r²SCAN gives Ni$_{2}$SnO$_{4}$ (space group No. 227) (lattice parameters set to Ni$_{2}$GeO$_{4}$ values) a net magnetic moment μ of 0.6 Bohr magnetons per atom.
HSEsol predicts that CoV (space group No. 221) has a net magnetic moment μ of 1.0 Bohr magnetons per atom.
r2SCAN+rVV10 predicts that VMn$_{2}$Cd (space group No. 65) (remark: doubtful) has a net magnetic moment μ of 1.2 Bohr magnetons per atom.
HSEsol gives Nb$_{5}$Fe (space group No. 123) a net magnetic moment μ of 0.1 Bohr magnetons per atom.
r2SCAN+rVV10 gives cubic BaFeO$_{3}$ (space group No. 221) a net magnetic moment μ of 0.8 Bohr magnetons per atom. As measured, BaFeO3 (Pm-3m) has a saturation moment per atom of 0.7 μB (cubic perovskite, powder, in a saturating field, magnetisation).
LDA predicts that CrIr$_{3}$ (space group No. 221) ((110)-plane biaxial strain: +1.5%) has a net magnetic moment μ of 0.3 Bohr magnetons per atom.
r²SCAN predicts that ZrFe$_{4}$Co (space group No. 160) has a net magnetic moment μ of 1.9 Bohr magnetons per atom.
r²SCAN predicts that Li$_{2}$CrO$_{2}$ (space group No. 164) (remark: not the ground state) has a net magnetic moment μ of 0.6 Bohr magnetons per atom.
mBEEF predicts that MoZnInF$_{6}$ (space group No. 149) has a net magnetic moment μ of 0.3 Bohr magnetons per atom.
LDA predicts that awaruite (Ni$_{3}$Fe) has a net magnetic moment μ of 1.1 Bohr magnetons per atom. When it is measured, the saturation moment per atom is 1.22 μB (single crystal, 300 K, atomically ordered, volume magnetization).
r²SCAN predicts that Mn$_{2}$CoAl (space group No. 216) (applied [110]–[001] shear of +4.5%) (remark: doubtful: the run may have ended in a false, metastable or unconverged electronic or spin state) has a net magnetic moment μ of 2.0 Bohr magnetons per atom. Experimentally, unstrained Mn2CoAl (inverse Heusler, F-43m) has a saturation moment per atom of 0.487 μB (arc-melted).
mBEEF predicts that Ba2OsBiO6 (space group R-3) (at 6 GPa) (remark: not the ground state) has a net magnetic moment μ of 0.3 Bohr magnetons per atom.